First-principles data

[HSE06] RhCu₄Ag₄ (I4/mmm, no. 139): volume = 14.7 Å^3/atom
[GFN1-xTB (tight binding)] Ga₂InPAs₂ (P3m1, no. 156), +1.5% biaxial strain in the (0001) plane: volume = 24.7 Å^3/atom
[HSEsol] Zr₃AlP (Cmcm, no. 63): volume = 20.0 Å^3/atom
[WC] Cu₈Al (I4/mmm, no. 139): volume = 11.6 Å^3/atom
[MS2] D03 Fe₃Ge, +1% uniaxial strain along [111]: volume = 11.6 Å^3/atom [measured: unstrained Fe3Ge (P63/mmc): volume = 12.21 Å³/atom (diffraction)]
[r2SCAN] Ta2Co3NiSi4 (C222): volume = 12.5 Å^3/atom
[EAM (force field)] WTa (Cmme, no. 67): volume = 16.8 Å^3/atom
[MACE-MPA-0 (machine-learned potential)] Ir4BSi (C2/m): volume = 13.9 Å^3/atom
[r2SCAN+rVV10] Nb3SnS5Se3 (P3m1), at 2 GPa: volume = 20.5 Å^3/atom
[PBEsol] Ti₂AuNiCu₂In₂ (P4̄m2, no. 115): volume = 15.2 Å^3/atom
[HSE06+D3(BJ)] C₄H₅N₃O₂ (P1, no. 1), at 6 GPa: volume = 7.7 Å^3/atom [measured: C4H5N3O2 (P1) at ambient pressure: volume = 9.69 Å³/atom (105 K, diffraction)]
[r2SCAN+D3(BJ)] Zr₂VS₄Te₂ (Cm, no. 8): volume = 24.8 Å^3/atom
[r2SCAN] hexagonal zirconium monoxide (P6̄2m, no. 189), at 5 GPa: volume = 12.6 Å^3/atom [measured: ZrO (Fm-3m) at ambient pressure: volume = 12.33 Å³/atom (diffraction)]
[PET-MAD-S 1.6 (machine-learned potential)] HfZrAg₈ (C2/m, no. 12): volume = 18.1 Å^3/atom
[PBEsol] TiV₅ (Cmmm, no. 65): volume = 13.5 Å^3/atom
[vdW-DF2] carbon disulfide (CS₂) (P4₂/mnm, no. 136): volume = 27.6 Å^3/atom
[SCAN+rVV10] NpAl₃ (Pm3̄m, no. 221), +4.5% uniaxial strain along [110] (remark: not the ground state): volume = 19.1 Å^3/atom
[r2SCAN] delta-AuSn, +2% biaxial strain in the (0001) plane: volume = 23.7 Å^3/atom [measured: unstrained AuSn (P63/mmc): volume = 22.35 Å³/atom (diffraction)]
[r2SCAN] Sc₆Zn₇ (R3̄m, no. 166): volume = 18.1 Å^3/atom
[PET-OMat-S (machine-learned potential)] SrVF₆ (Fm3̄m, no. 225): volume = 20.1 Å^3/atom
[SevenNet-0+D3(BJ) (machine-learned potential)] C4H8N3O4P (P1), at 3 GPa: volume = 8.4 Å^3/atom [measured: C4H8N3O4P (P1) at ambient pressure: volume = 9.61 Å³/atom (293 K, diffraction)]
[PBEsol] MgFe₄Ga₃ (R3̄m, no. 166), at 8 GPa: volume = 11.6 Å^3/atom
[HSEsol] V₂GaC (P6₃/mmc, no. 194), -2.4% biaxial strain in the (10-10) plane: volume = 10.9 Å^3/atom
[N12] PtAlNi (P3m1): volume = 13.3 Å^3/atom